Simulation summary

formula, space group, theory, theoretical band gap E_g [eV], experimental value
Hg3S2I2, Imma, HSEsol, 2.4, "band gap = 2.25 eV (powder, 298 K, UV-vis diffuse reflectance)"